Simulation summary

Calculations on Ba4TeSe3 [R-3m] with SevenNet-l3i5 (machine-learned potential) yield a volume of 39 Å³/atom.
With PET-OMAD-S (machine-learned potential), we obtain for hcp silver [P63/mmc, no. 194] a volume of 17 Å³/atom. Experimentally, it has a volume of 17.81 Å³/atom (diffraction).
Calculations on Hf2NbAl [P4/mmm, no. 123] with rev-vdW-DF2 yield a volume of 19 Å³/atom.
Calculations on NbO [Pm-3m] with LDA yield a volume of 12 Å³/atom. When NbO (Pm-3m) is measured, the volume is 12.44 Å³/atom (diffraction).
With PBEsol, we obtain for Al5P2As3 [I-4m2, no. 119] (ε_biax = +1% in the (110) plane) a volume of 22 Å³/atom.
Calculations on MgHg4S5 [I-4m2, no. 119] with r2SCAN+D3(BJ) yield a volume of 25 Å³/atom.
Calculations on Cd2SnS4 [I-42m, no. 121] with PET-OMat-S (machine-learned potential) yield a volume of 28 Å³/atom.
With PBEsol, we obtain for cubic perovskite BaFeO3 a volume of 12 Å³/atom. As measured, BaFeO3 (R3m) has a volume of 13.08 Å³/atom (293 K, diffraction).
Calculations on KCuSe [P63/mmc, no. 194] with r2SCAN yield a volume of 24 Å³/atom. Experiment gives it a volume of 24.06 Å³/atom (diffraction).
Calculations on Zr2Sn [I4/mcm, no. 140] with r2SCAN yield a volume of 23 Å³/atom.
Calculations on BeCd2HgTe4 [I-42m, no. 121] with TPSSh yield a volume of 32 Å³/atom.
Calculations on Cd4SeTe3 [Pmm2, no. 25] with LDA+U yield a volume of 32 Å³/atom.
Calculations on TaPt3 [Pm-3m, no. 221] with OFR2 yield a volume of 15 Å³/atom. In the lab, TaPt3 (Pmmn) shows a volume of 15.39 Å³/atom (diffraction).
Calculations on RbIrS2 [R-3m] with MACE-MPA-0+D3(BJ) (machine-learned potential) yield a volume of 21 Å³/atom.
With PET-OMat-S (machine-learned potential), we obtain for Hf3SnO8 [C2/m, no. 12] a volume of 13 Å³/atom.
Calculations on Ti3InZn2 [P4/mmm, no. 123] with PBEsol yield a volume of 16 Å³/atom.
Calculations on Ti3Ir2PtAl3 [P-62m, no. 189] with r2SCAN yield a volume of 15 Å³/atom.
With PET-OMat-S (machine-learned potential), we obtain for xenotime-type lutetium phosphate a volume of 12 Å³/atom. Measurements on LuPO4 (I41/amd) find a volume of 11.40 Å³/atom (diffraction).
Calculations on L12 CoPt3 with r2SCAN yield a volume of 14 Å³/atom. Experimentally, CoPt3 (Pm-3m) has a volume of 14.06 Å³/atom (diffraction).
Calculations on La2RuP [Amm2, no. 38] with LDA yield a volume of 22 Å³/atom.
Calculations on SnPbGe7Si [Cm] with r2SCAN yield a volume of 25 Å³/atom.
With r2SCAN+D3(BJ)-ATM, we obtain for Y2In2Se5S [Cm, no. 8] (uniaxially strained by -3% along [001]) a volume of 28 Å³/atom.
With r2SCAN, we obtain for Rb2TaMnF6 [Fm-3m, no. 225] a volume of 16 Å³/atom.
With PBEsol, we obtain for Hf3TiSe8 [C2/m, no. 12] a volume of 23 Å³/atom.
Calculations on Al2InGa2As5 [Cm, no. 8] with PBEsol+D3(BJ) yield a volume of 23 Å³/atom.
Calculations on Na2InGaTe4 [I-4, no. 82] with WC yield a volume of 36 Å³/atom.
Calculations on LiIBr2 [C2/m, no. 12] with PET-OMat-S (machine-learned potential) yield a volume of 33 Å³/atom.
With PET-OMat-S+D3(BJ) (machine-learned potential), we obtain for ScInY2N4 [C2/m, no. 12] a volume of 13 Å³/atom.
With r2SCAN, we obtain for In7PAs6 [R3m] (at 2 GPa) a volume of 27 Å³/atom.
With r2SCAN, we obtain for InGa5As6 [Pmm2] a volume of 24 Å³/atom.
With HSE06, we obtain for Ba2Zn2Al [Immm] a volume of 31 Å³/atom.
With PBEsol, we obtain for Sn2HfSiO8 [Cmmm, no. 65] a volume of 11 Å³/atom.